DFT results

Q: What does DFT-r2SCAN give for tetragonal BaTiO3 (P4mm)?
A: The lattice parameter a is 3.981 angstrom and the c lattice constant is 4.085 angstrom.
Experimentally, it has a = 3.99, c = 4.03 Å (tetragonal perovskite).

Task: estimate the rev-vdW-DF2 result for Sb2STe2 (Cm).
Answer: lattice parameter a 7.238 angstrom, lattice constant b 4.184 angstrom and c lattice constant 19.66 angstrom

Q: What does DFT-r2SCAN give for Hf₃N (R-3c, no. 167)?
A: The lattice parameter a is 5.562 angstrom and the c lattice constant is 15.53 angstrom.

Q: What does r2SCAN+rVV10 give for a bismuth-on-copper substitution in orthorhombic CuGeO₃ (1 in 6) (remark: not the ground state)?
A: The lattice parameter a is 7.726 angstrom, the lattice constant b is 3.029 angstrom, the c lattice constant is 5.011 angstrom, the average bond length at the dopant site (4 nearest neighbors) is 2.259 angstrom and the relative change in mean atomic volume is 0.643 %.

Q: What does DFT-r2SCAN give for Sb substituting for Si in La2Cr2CSi2 (I4/mmm) (25% Sb)?
A: The lattice parameter a is 4.086 angstrom, the c lattice constant is 16.12 angstrom, the average bond length at the dopant site (4 nearest neighbors) is 2.690 angstrom and the relative change in mean atomic volume is 1.895 %.

Q: What does DFT-HSE06 give for a bismuth-on-indium substitution in thortveitite-type In₂Si₂O₇ (1 in 6)?
A: The lattice parameter a is 6.713 angstrom, the lattice constant b is 8.718 angstrom, the c lattice constant is 4.698 angstrom, the average bond length at the dopant site (6 nearest neighbors) is 2.361 angstrom and the relative change in mean atomic volume is 1.986 %.

Task: estimate the DFT-PBEsol result for a manganese-on-iron substitution in ZnFe₂Hf₂ (P4/mbm, no. 127) (1 in 12).
Answer: lattice parameter a 6.327 angstrom, c lattice constant 3.798 angstrom, mean distance between the dopant and the closest atom 2.034 angstrom and relative change in mean atomic volume 0.332 %

Q: What does DFT-r2SCAN give for Cd substituting for Ag (site 1 of 2) in Ag2ZnSiS4 (Pc) (1 in 8)?
A: The lattice parameter a is 6.427 angstrom, the lattice constant b is 6.489 angstrom, the c lattice constant is 10.29 angstrom, the average bond length at the dopant site (4 nearest neighbors) is 2.706 angstrom and the relative change in mean atomic volume is 1.152 %.

Task: estimate the DFT-r2SCAN result for CuAu-type InCuS₂.
Answer: lattice parameter a 3.933 angstrom, c lattice constant 5.487 angstrom, D_calc 4.745 g/cm^3, mean nearest-neighbour (NN) spacing 2.357 angstrom and average distance between S and its 4 nearest neighbours 2.401 angstrom
When it is measured, a = 3.932, c = 5.498 Å (single crystal, single-crystal X-ray diffraction). When InCuS2 (chalcopyrite, I-42d) is measured, the density is 4.75 g/cm³.

Q: What does DFT-r2SCAN give for a copper-on-gold substitution in AuPt₃ (Pm-3m, no. 221) (1 in 8)?
A: The lattice parameter a is 3.971 angstrom, the average bond length at the dopant site (12 nearest neighbors) is 2.758 angstrom and the relative change in mean atomic volume is -1.053 %.

Task: estimate the DFT-r2SCAN result for an arsenic-on-sulfur substitution (site 3 of 4) in Cd₇PbS₈ (Amm2, no. 38) (3.12% As).
Answer: lattice parameter a 8.468 angstrom, lattice constant b 8.419 angstrom, c lattice constant 11.90 angstrom, average bond length at the dopant site (4 nearest neighbors) 2.630 angstrom and relative change in mean atomic volume 0.038 %

Task: estimate the r2SCAN+rVV10 result for Cl substituting for S (site 3 of 4) in PbSn3S4 (Pm) (1 in 16).
Answer: lattice parameter a 6.295 angstrom, lattice constant b 3.994 angstrom, c lattice constant 8.354 angstrom, average bond length at the dopant site (5 nearest neighbors) 3.052 angstrom and relative change in mean atomic volume 0.645 %